Calculated properties

| Formula | Symmetry | expt. | Theory | Volume at 300 K with vibrations by a learned potential [Å³ per atom] |
|---|---|---|---|---|
| Ti5Si3 | P63/mcm | volume = 15.57 Å³/atom (diffraction) | a learned potential, at 300 K with vibrations, on a structure that the potential relaxed and DFT didn't | 15.45 |
| D022 titanium trialuminide | - | - | a learned potential, at 300 K with vibrations, on a structure that the potential relaxed and DFT didn't | 15.92 |